First-principles data

Crystal; Symmetry; System; Functional; Remark; Calculated electronic band gap [eV]; observed
Tl₄SnTe₃; #166; -; r2SCAN+rVV10; -; 0.10; -
KDyO2; R-3m; -; HSE; 4f levels left out; 5.53; -
Cs4NaBr3; Im-3m; -; r2SCAN+rVV10; -; 0.42; -
Sr₂Sb₂O₂S₃; #12; -; HSE; -; 1.65; Sr2Sb2O2S3 (P21/c): band gap = 2.44 eV (powder, diffuse reflectance)
TaV₂C₂P; #194; -; r²SCAN; -; 0.00; -
Sr₃CeS₇; #44; -; HSE; -; 1.97; -
MgBeF₄; #63; -; r2SCAN0; -; 11.13; -
BaCaAu₂Ge₂; #164; non-spin-polarized; r²SCAN; -; 0.00; -
Pb₃WO₆; #11; -; GGA-PBE; -; 2.59; -
Cs₂PtAt₆; #225; -; HSE; -; 0.44; -
Eu4N2HBr; R-3m; -; r²SCAN; -; 0.00; -
LiB2H7; Cc; -; GGA-PBE; -; 6.44; -
CsCoScSe₃; #63; -; HSE; -; 2.11; -
Na₄CuFe₃O₈; #166; -; r2SCAN+U; -; 0.60; -
NdBiO₂Br₂; #99; -; HSE; 4f levels left out; 3.09; -
Ba3Tb8C4Cl14; P-3; -; HSE; 4f levels left out; 1.58; -
RbLi₂As; #59; -; HSE; -; 1.25; -
LiMgNi₅Sb₂; #156; -; r²SCAN; -; 0.00; -
KTl₃Cl₄; #229; -; DD-RSH-CAM with spin-orbit coupling; -; 2.97; -
Cu₂Ti₃O₇; #2; -; HSE; -; 1.83; -
TlCdVO₄; #9; -; GGA-PBEsol; -; 2.56; -
Ca₂Cu(AsO₄)₂·2H₂O; #14; -; r²SCAN; -; 1.72; -
Rb₂Te; #148; -; HSE; -; 1.94; Rb2Te (phase not stated): band gap = 3.3 eV
NaBaI3; Cmcm; -; HSE; -; 4.28; -
TlLaMg2O5; Cmcm; -; r²SCAN; -; 2.30; -
K2BaBr4; I-42d; -; HSEsol; -; 5.54; -
ZnInAlTe₄; #82; -; r2SCAN+rVV10; -; 1.46; -
Cs₂CrBr₄; #64; -; GGA-PBE; -; 0.65; -
glauberite Na₂Ca(SO₄)₂; -; -; r2SCAN0; -; 8.90; -
hexagonal Li2O2; P63/mmc; -; r2SCANh; -; 4.08; optical gap = 3.0 eV (powder, 295 K, UV/Vis diffuse reflectance)
Ba₂SrZr₃O₉; #176; -; r²SCAN; -; 4.02; -
LaYOSe₂; #11; -; r2SCAN+rVV10; -; 2.14; -